Task: estimate the r²SCAN+D3(BJ)-ATM result for LiBC4N4 (space group P-43m).
Answer: E_form -0.07 eV atom⁻¹

Q: What does PET-OMat-S (machine-learned potential) give for Co2Ir2Sb4TeSe3 (space group P1)?
A: The E_form is -0.34 eV atom⁻¹.

Q: What does PET-MAD-S 1.6+D3(BJ) (machine-learned potential) give for La2YF3Br6 (space group C2/m) (remark: doubtful: it relaxed to a cell whose proportions differ from the given one's by over 8%)?
A: The E_form is -3.07 eV atom⁻¹.

Q: What does TM give for iridium germanide (IrGe) (space group R-3m) (remark: doubtful: it includes the strain energy of another functional's geometry)?
A: The E_form is -0.06 eV atom⁻¹.
In experiments on IrGe (Pnma), the formation enthalpy is -66.2 kJ/mol (by direct synthesis calorimetry).

Task: estimate the PET-OMat-S (machine-learned potential) result for AlIn3SbAs3 (space group Pm).
Answer: E_form -0.22 eV atom⁻¹

Task: estimate the r2SCAN result for BaSrCa2Zn (space group P4/mmm).
Answer: E_form -0.03 eV atom⁻¹

Q: What does HSE06 give for the Pt-Cu-Al compound Pt2CuAl (space group P4/mmm)?
A: The E_form is -0.85 eV atom⁻¹.

Task: estimate the r2SCAN result for molybdenum titanium silicide (Mo2TiSi3) (space group Amm2).
Answer: E_form -0.37 eV atom⁻¹

Task: estimate the r²SCAN+D3(BJ)-ATM result for MgCd3Te3S (space group Cm) (remark: doubtful: it includes the strain energy of another functional's geometry).
Answer: E_form -0.74 eV atom⁻¹

Q: What does r2SCAN give for magnesium lanthanum gold germanide (MgLaAuGe2) (space group I-4m2)?
A: The E_form is -0.69 eV atom⁻¹.

Q: What does HSE06 give for Sr4B2O6BrCl (space group P3m1) (remark: doubtful: it includes the strain energy of another functional's geometry)?
A: The E_form is -2.87 eV atom⁻¹.

Q: What does PBEsol give for ordered ZnSe0.5Te0.5 (space group P3m1)?
A: The E_form is -0.50 eV atom⁻¹.

Q: What does RPA@r²SCAN give for rocksalt TaO?
A: The E_form is -1.03 eV atom⁻¹.

Q: What does PBEsol give for Cd4SSeTe2 (space group I-42m)?
A: The E_form is -0.47 eV atom⁻¹.

Q: What does r2SCAN give for the K-Mg-Cd-Bi compound K2MgCdBi2 (space group P-4m2)?
A: The E_form is -0.53 eV atom⁻¹.

Q: What does SevenNet-l3i5 (machine-learned potential) give for lithium lutetium bromide (Li3LuBr6) (space group R3)?
A: The E_form is -1.74 eV atom⁻¹.